DFT results

compound & space group & system & experiment & functional & remark & result \\
\hline
MoNiCu & P$\bar{6}$m2, no. 187 & - & - & r²SCAN & - & lattice constant a 4.119 Å; lattice constant c 2.515 Å \\
Cu$_{9}$Zn$_{2}$Ge & P4/mmm, no. 123 & substitutional Cd on the Zn site (Cd$_{Zn}$), 1 out of 8 & - & r²SCAN & - & lattice constant a 3.676 Å; lattice constant c 10.83 Å; mean distance from the doped site to its 12 nearest neighbours 2.649 Å; change in volume per atom 1.143 % \\
Ba$_{2}$GaAsO & P$\bar{1}$, no. 2 & - & - & r²SCAN & - & lattice constant a 4.421 Å; lattice constant b 6.619 Å; lattice constant c 9.831 Å \\
Li4Ca3Si2N6 & C2/m & - & a = 5.787 Å (single crystal, 295 K, single-crystal X-ray diffraction, on the paper's own axes) & r²SCAN & - & lattice constant a 5.775 Å; lattice constant b 9.679 Å; lattice constant c 5.958 Å \\
YPdNiIn & F$\bar{4}$3m, no. 216 & - & - & r²SCAN & - & lattice constant a 6.620 Å; density 8.444 g/cm³; mean distance to the nearest neighbour 2.867 Å; shortest distance between two atoms 2.867 Å \\
BiGaO$_{3}$ & P2$_{1}$/c, no. 14 & - & - & HSE06 & - & lattice constant a 7.267 Å; lattice constant b 5.218 Å; lattice constant c 8.829 Å; density 7.363 g/cm³; mean distance to the nearest neighbour 1.941 Å; β of the conventional cell 118.3 ° \\
rock-salt TaC & Fm$\bar{3}$m, no. 225 & substitutional Zr on the Ta site (Zr$_{Ta}$), 1 out of 27 & - & r²SCAN & - & lattice constant a 4.470 Å; mean distance from the doped site to its 6 nearest neighbours 2.281 Å; change in volume per atom 0.543 % \\
Ti$_{2}$Co$_{6}$B & Fm$\bar{3}$m, no. 225 & substitutional Ru on the Co site (Ru$_{Co}$), 1 out of 24 & - & r²SCAN & doubtful & lattice constant a 7.324 Å; mean distance from the doped site to its nearest neighbour 2.007 Å; change in volume per atom 1.366 % \\
YZnPS & - & substitutional Se on the S site (Se$_{S}$) in a sheet, 1 out of 8 & - & r²SCAN & - & lattice constant a 4.028 Å; height between the outermost atoms 9.691 Å; mean distance from the doped site to its 3 nearest neighbours 2.739 Å; change in area per atom 0.243 % \\
MgGa$_{2}$Te$_{4}$ & I$\bar{4}$, no. 82 & substitutional Cd on the Mg site (Cd$_{Mg}$), 1 out of 5 & - & r²SCAN & - & lattice constant a 6.218 Å; lattice constant c 11.84 Å; mean distance from the doped site to its 4 nearest neighbours 2.842 Å; change in volume per atom 0.052 % \\
Ru$_{2}$PtCuAl$_{2}$ & P4/mmm, no. 123 & substitutional Zn on the Pt site (Zn$_{Pt}$), 1 out of 4 & - & r²SCAN & - & lattice constant a 3.047 Å; lattice constant c 8.694 Å; mean distance from the doped site to its 14 nearest neighbours 2.829 Å; change in volume per atom 0.606 % \\
Be$_{3}$Zn$_{4}$Te$_{7}$ & R3m, no. 160 & substitutional Bi on the Te site (Bi$_{Te}$) (site 5 of 7), 14.3% Bi substitution & - & r²SCAN & - & lattice constant a 4.185 Å; lattice constant c 72.99 Å; mean distance from the doped site to its 4 nearest neighbours 2.609 Å; change in volume per atom 1.211 % \\